First-principles data

Within DFT-PBE, the (11-20) surface of GaInSb2 [P3m1] (6.8 Å film) is found to have an EA of 4.33 eV.
The (10-10) surface of wurtzite GaAs [P63mc] (3.5 Å film) was studied in PBE0@PBE, where its EA equals 2.89 eV. In experiments on GaAs (F-43m), the electron affinity is 4.07 eV (300 K).
A two-dimensional structure of CaAsTe3 [R-3] (3L) was studied in optB88-vdW, where its EA equals 5.07 eV.
Within DFT-PBE, a (11-20)-oriented GeMg2Se3 surface [P-3m1] (thickness t = 3.9 Å) is found to have an EA of 3.57 eV.
A two-dimensional structure of Ga6Te3SeS2 was studied in DFT-PBEsol (remark: doubtful), where its EA equals 4.34 eV.
Within AM05, a two-dimensional structure of In5GaTe4Se2 is found to have an EA of 3.82 eV.
Within DFT-PBEsol, the (110) surface of zinc-blende GaP [F-43m] (17.3 Å film) is found to have an EA of 4.33 eV. In the lab, it shows an electron affinity of 3.74 eV ((110) face, photoemission ionisation energy less the band gap).
Within HSE06@PBE, a (110)-oriented bismuth tantalate surface [I41/amd] (thickness t = 10.5 Å) is found to have an EA of 3.86 eV.